{"compound": "P₂PbPd₇", "space_group": "I4/mmm", "system": "+1.2% biaxial strain in the (001) plane", "method": "r²SCAN", "cell volume per atom [Å3/atom]": 16}
{"compound": "Na₄O₅Te", "space_group": "I4", "system": "+0.5% biaxial strain in the (110) plane", "method": "PBEsol", "cell volume per atom [Å3/atom]": 13, "measured": "unstrained Na4O5Te (P-1): volume 11.88 Å³/atom (diffraction)"}
{"compound": "TiCo2Ge", "space_group": "Pm-3m", "method": "r²SCAN", "cell volume per atom [Å3/atom]": 13}
{"compound": "Al₂CdO₄", "space_group": "P4̄2m", "method": "B3PW91", "cell volume per atom [Å3/atom]": 13}
{"compound": "MgHg2ZnTe4", "space_group": "Pmm2", "system": "-1% uniaxial strain along [001]", "method": "HSE06", "cell volume per atom [Å3/atom]": 33}
{"compound": "Mg₃O₆W", "space_group": "R3", "method": "MACE-MPA-0 (machine-learned potential)", "cell volume per atom [Å3/atom]": 11}
{"compound": "ZrMo2S8", "space_group": "C2/m", "method": "rev-vdW-DF2", "cell volume per atom [Å3/atom]": 22}
{"compound": "ordered Zn₄Al₀.₅Ga₀.₅", "space_group": "C2/m", "method": "HSE06", "remark": "doubtful: it relaxed to a cell whose proportions differ from the given one's by over 8%", "cell volume per atom [Å3/atom]": 16}
{"compound": "BeCdSSe", "space_group": "R3m", "method": "HSE06", "cell volume per atom [Å3/atom]": 21}
{"compound": "FeZn₆", "space_group": "Fm3̄m", "system": "spins ferromagnetic", "method": "r²SCAN", "cell volume per atom [Å3/atom]": 14}
{"compound": "AsGa₈In₄PSb₁₀", "space_group": "Cm", "method": "PBEsol", "cell volume per atom [Å3/atom]": 29}
{"compound": "Zn2SiO4", "space_group": "I-42d", "system": "at 2.5 GPa", "method": "HSE06", "cell volume per atom [Å3/atom]": 11, "measured": "Zn2SiO4 (R-3) at ambient pressure: volume 12.52 Å³/atom (diffraction)"}
{"compound": "Bi₄GeSTe₆", "space_group": "P3̄m1", "method": "rev-vdW-DF2", "cell volume per atom [Å3/atom]": 32}
{"compound": "KLaNb2O6", "space_group": "C2/m", "method": "PBEsol", "cell volume per atom [Å3/atom]": 18}
{"compound": "CdSe₃Sn₂", "space_group": "Immm", "method": "SOGGA", "cell volume per atom [Å3/atom]": 25}
{"compound": "TaW₅", "space_group": "P4/mmm", "method": "r²SCAN", "cell volume per atom [Å3/atom]": 16}